DFT results

crystal, space group, theory, result, measured
Pt2SrNa, "P-6m2, No. 187", r2SCAN+rVV10, magnetic moment 0.00 μ_B/atom, -
BiGaPt2Zr2, "P-4m2, No. 115", r2SCAN, G 59 GPa; elastic modulus 156 GPa, -
NaTaS2, P63/mmc, r2SCAN, D_calc 6.30 g/cm³; formation energy with respect to competing phases -35 meV per atom; cohesive energy of the solid 5.11 eV per atom, -
hafnium nitride iodide (HfNI), "Pmmn, No. 59", a fit to the RPA's screening (on r2SCAN's bands), inverse screening length 1.29 Å⁻¹, -
AgTbTe2, "P212121, No. 19", r2SCAN, E_form -1.09 eV per atom, -
B3P4N3Se2, "P3, No. 143", "r2SCAN with independent particles and HSE06's gap, at long wavelengths", long-wavelength birefringence in the independent-particle approximation 0.016; index of refraction n(λ → ∞) at the independent-particle level 2.01, -
SrGeP2, "I-42d, No. 122", r2SCAN, calculated electronic band gap 0.96 eV, -
silver thiophosphate (Ag3PS4), "I-42m, No. 121", DD-RSH-CAM with spin-orbit coupling, calculated electronic band gap 2.56 eV, "Ag3PS4 (Pmn21): band gap 2.43 eV (powder, diffuse reflectance)"
silver orthoborate (Ag3BO3), "R32, No. 155", r2SCAN, calculated electronic band gap 0.00 eV, -
ScThB4, "P6/mmm, No. 191", PBEsol, E_form -0.68 eV per atom, -
Th2Pd3Ge4, Cmcm, r2SCAN, E_form -0.79 eV per atom, -
AlMo2Sc2C2N, "P63/mmc, No. 194", r2SCAN, "spin polarization P of the electric current (P < 0 for minority spin) 0.0 %; smallest principal value of the plasma frequency tensor 0.80 eV; maximum directional plasma frequency ωp,max 1.66 eV; ρλ product 57.2 10⁻¹⁶ Ω m²; resistivity times electron mean free path along the axis where the product is smallest 42.3 10⁻¹⁶ Ω m²; (ρλ)_max (worst axis) 194.0 10⁻¹⁶ Ω m²", -